Within GW (G0W0 from r2SCAN), SiO2 (P1) is found to have a calculated widest DOS gap near the Fermi level EF of 9.120 eV and a calculated energy separation between the highest filled and lowest empty states of 9.120 eV. Experimentally, SiO2 (quartz, P3121) has a band gap of 9.0 eV (approximate).
Hf substituting for Ta (site 2 of 2) in LaLuTa2O8 (P2) (1 in 4) was studied in MS0, where its calculated widest DOS gap near the Fermi level EF equals 3.722 eV and its calculated energy separation between the highest filled and lowest empty states equals 0.295 eV.
NbCa2N3 (Cmc2_1) was studied in DD-r2SCANH, where its calculated widest DOS gap near the Fermi level EF equals 4.427 eV and its calculated energy separation between the highest filled and lowest empty states equals 4.427 eV.
Substitutional Pt (7-fold site) in α-rhombohedral B (1/48 substitution) was studied in HSE06, where its calculated widest DOS gap near the Fermi level EF equals 0.976 eV and its calculated energy separation between the highest filled and lowest empty states equals 0.000 eV. Experiment gives undoped B (β-B, R-3m) a band gap of 1.5 eV.
A neutral Fe vacancy in SrFeO2Cl (C2/m) (30-atom cell) was studied in HSE06 (remark: not the ground state), where its calculated widest DOS gap near the Fermi level EF equals 1.474 eV, its calculated energy separation between the highest filled and lowest empty states equals 1.474 eV, its net spin magnetization integrated over the cell equals 22 μ_B and its maximum local spin moment equals 3.990 μ_B.
Te2Br (Pnma) was studied in r2SCAN+D3(BJ), where its calculated widest DOS gap near the Fermi level EF equals 0.501 eV and its calculated energy separation between the highest filled and lowest empty states equals 0.501 eV. In experiments on Te2Br (phase not stated), the optical gap is 0.6 eV (powder, diffuse reflectance).
Within r2SCAN0, Fr2Se3 (Cc) is found to have a calculated widest DOS gap near the Fermi level EF of 2.539 eV and a calculated energy separation between the highest filled and lowest empty states of 2.539 eV.
A neutral O vacancy defect in cubic double perovskite BiLuBa2O6 (30-atom simulation cell) was studied in PBEsol, where its calculated widest DOS gap near the Fermi level EF equals 1.318 eV and its calculated energy separation between the highest filled and lowest empty states equals 1.318 eV.
A neutral S vacancy defect in a sheet of Hf3SSe2Te3 (36-atom simulation cell) was studied in mTASK, where its calculated widest DOS gap near the Fermi level EF equals 0.545 eV and its calculated energy separation between the highest filled and lowest empty states equals 0.000 eV.
A Te-for-S substitution (site 1 of 3) in a sheet of Pt2Hf2S3Se5 (1/9 substitution) was studied in HSE06, where its calculated widest DOS gap near the Fermi level EF equals 1.359 eV and its calculated energy separation between the highest filled and lowest empty states equals 1.359 eV.
Within HSE12s, Zn2SiO4 phase II is found to have a calculated widest DOS gap near the Fermi level EF of 5.211 eV and a calculated energy separation between the highest filled and lowest empty states of 5.211 eV. In the lab, Zn2SiO4 (willemite, R-3) shows a band gap of 5.4 eV.
K2NaCrH6 (Fm-3m) was studied in HSE06, where its calculated widest DOS gap near the Fermi level EF equals 4.504 eV, its calculated energy separation between the highest filled and lowest empty states equals 4.504 eV and its maximum local spin moment equals 3.020 μ_B.
Within r2SCAN+D3(BJ), tetradymite-type Sb2SeTe2 is found to have a calculated widest DOS gap near the Fermi level EF of 0.220 eV and a calculated energy separation between the highest filled and lowest empty states of 0.220 eV. In the lab, Sb2SeTe2 (R-3m) shows a band gap of 0.34 eV (296 K, optical transmission).
AlGa6N7 (Cm) was studied in DD-r2SCANH, where its calculated widest DOS gap near the Fermi level EF equals 3.863 eV and its calculated energy separation between the highest filled and lowest empty states equals 3.863 eV.
Within HSE06, InYO3 (P6_3cm) is found to have a calculated widest DOS gap near the Fermi level EF of 3.570 eV and a calculated energy separation between the highest filled and lowest empty states of 3.570 eV. In experiments on InYO3 (P63cm), the band gap is 3.8 eV (powder, diffuse reflectance edge).
An isolated sheet of BSe was studied in HSE06, where its calculated widest DOS gap near the Fermi level EF equals 3.867 eV and its calculated energy separation between the highest filled and lowest empty states equals 3.867 eV.
Within DD-RSH-CAM, a neutral S vacancy (site 2 of 3) in SrCuTaS4 (P21/m) (28-atom cell) is found to have a calculated widest DOS gap near the Fermi level EF of 2.952 eV and a calculated energy separation between the highest filled and lowest empty states of 2.952 eV.
Zn2Cd4MgTe7 (Imm2) was studied in DD-r2SCANH, where its calculated widest DOS gap near the Fermi level EF equals 2.027 eV and its calculated energy separation between the highest filled and lowest empty states equals 2.027 eV.
As substituting for Mg in karrooite (MgTi2O5) (Cmcm) (1 in 6) was studied in HSE06 (remark: doubtful: a hybrid seldom loses a moment, so this one has probably kept a false state from its start), where its calculated widest DOS gap near the Fermi level EF equals 2.899 eV, its calculated energy separation between the highest filled and lowest empty states equals 0.000 eV, its net spin magnetization integrated over the cell equals 0.000 μ_B and its maximum local spin moment equals 0.000 μ_B. In the lab, undoped MgTi2O5 (pseudobrookite, Cmcm) shows a band gap of 3.4 eV.
Within WC, Li2NaKS2 (P4mm) is found to have a calculated widest DOS gap near the Fermi level EF of 2.676 eV and a calculated energy separation between the highest filled and lowest empty states of 2.676 eV.
An In-for-Si substitution (site 1 of 3) in SnSi7C8 (Fmm2) (1/14 substitution) was studied in DD-RSH-CAM (remark: doubtful: the run may have ended in a false, metastable or unconverged electronic or spin state), where its calculated widest DOS gap near the Fermi level EF equals 1.135 eV, its net spin magnetization integrated over the cell equals 0.000 μ_B and its maximum local spin moment equals 0.000 μ_B.
Within HSE06+D3, a neutral S vacancy defect (site 1 of 7) in P2S7 (P-1) (36-atom simulation cell) is found to have a calculated widest DOS gap near the Fermi level EF of 2.728 eV and a calculated energy separation between the highest filled and lowest empty states of 2.728 eV.
Within mBJ, an Al-for-Mg substitution in MgGaScO4 (R3m) (1/4 substitution) is found to have a calculated widest DOS gap near the Fermi level EF of 4.652 eV and a calculated energy separation between the highest filled and lowest empty states of 0.000 eV.
Within BEEF-vdW, Mn substituting for V in NbVO5 (Pnma) (1 in 4) is found to have a calculated widest DOS gap near the Fermi level EF of 0.772 eV and a calculated energy separation between the highest filled and lowest empty states of 0.772 eV.